Ag2NiSn (100) surface in Pmn21, 9.1 Å slab
functional: r2SCAN
work function: 4.53 eV

SiTiN2 in R-3m, (11-20) surface, 6.9 Å film
functional: LDA
work function: 4.39 eV

TiO in P-62m, (10-11) surface, 7.1 Å film
functional: PBEsol
work function: 3.54 eV
expt.: TiO (phase not stated): work function = 4.7 eV (photoemission spectroscopy)

FeB-type TiB (001) surface, 4.5 Å slab
functional: LDA
work function: 4.08 eV

TaNbCN (11-20) surface in R3m, 4.7 Å slab
functional: PBE
work function: 4.20 eV

Hf2GeSi3 (100) surface in C2, 4.4 Å slab
functional: PBEsol
work function: 4.18 eV

trigonal Te (0001) surface, 4.0 Å slab
functional: r²SCAN+rVV10
work function: 4.20 eV
expt.: Te (hexagonal, P3121): work function = 4.95 eV

pyrite PdSe2 (010) surface, 6.3 Å slab
functional: LDA
work function: 5.23 eV
expt.: PdSe2 (puckered pentagonal layered, Pbca): work function = 4.88 eV (film, 20 layers, Kelvin probe force microscopy)

TiNiGe2 (100) surface in Pmn21, 5.8 Å slab
functional: r2SCAN
work function: 4.55 eV

WGeSi, (001)-oriented film, ~12 Å slab cut parallel to {101} of the tetragonal parent structure, with Pd occupying the outermost Ge sites
functional: PBEsol
work function: 4.89 eV

Li4MgHg2Ge (11-20) surface in R3m, 11.4 Å slab
functional: PBEsol
work function: 3.69 eV

NiSi (001) surface in Pmmn, 4.7 Å slab
functional: rVV10
work function: 4.62 eV
expt.: NiSi (Pnma): work function = 4.84 eV

Ge5Si2C in P3m1, (11-20) surface, 5.6 Å film
functional: LDA
work function: 4.75 eV

WN (10-10) surface in P63/mmc, 9.8 Å slab
functional: PBEsol
work function: 4.95 eV
expt.: WN (phase not stated): work function = 5 eV

CoNiB2 (100) surface in P21/m, 7.4 Å slab
functional: PBEsol
work function: 5.24 eV

Zr2TaC2N (001) surface in I4/mmm, 13.7 Å slab
functional: r2SCAN
work function: 2.88 eV

IrCoSi4 in P4/mmm, (101) surface, 6.4 Å film
functional: r2SCAN
work function: 5.15 eV

L10 FeNi (110) surface, 5.2 Å slab
functional: PBE
work function: 4.64 eV

Zr6CN5 (100) surface in C2/m, 14.5 Å slab
functional: PW91
work function: 2.13 eV

NiCu2Al3, (10-10) film, about 7 Å thick ({211} on the underlying cubic axes)
functional: PBE
work function: 4.34 eV

PdSi (001) surface in P213, 7.3 Å slab
functional: PBE
work function: 4.54 eV

PdNiGe2 in Pmn21, (100) surface, 7.0 Å film
functional: PBE
work function: 4.51 eV

Nb, (110)-oriented film, ≈12 Å thick, Nb → Ni substitution at the outermost Nb sites
functional: PBEsol
work function: 4.24 eV

HfZrCN in P4/mmm, (110) surface, 9.2 Å film
functional: PBEsol
work function: 3.12 eV

Ti3CN2 (001) surface in I4/mmm, 12.7 Å slab
functional: PBEsol
work function: 3.04 eV

TiMoSi4 (001) surface in P2/c, 11.8 Å slab
functional: r2SCAN
work function: 4.84 eV

ScAg2 (100) surface in I4/mmm, 7.1 Å slab
functional: PBE
work function: 3.60 eV

TiNbO4, (100)-oriented film, approximately 10 Å in thickness, {110}-oriented with respect to the parent tetragonal axes
functional: AM05
work function: 4.79 eV

C, B_C in a sheet, x_B = 3.12%
functional: PBE
work function: 5.13 eV

ZrTiTe4, 2D sheet
functional: LDA
work function: 5.17 eV

Hf2NP (11-20) surface in R-3m, 5.1 Å slab
functional: PBE
work function: 3.97 eV

Sn3SeTe2 (010) surface in C2/m, 19.7 Å slab
functional: r2SCAN
work function: 4.16 eV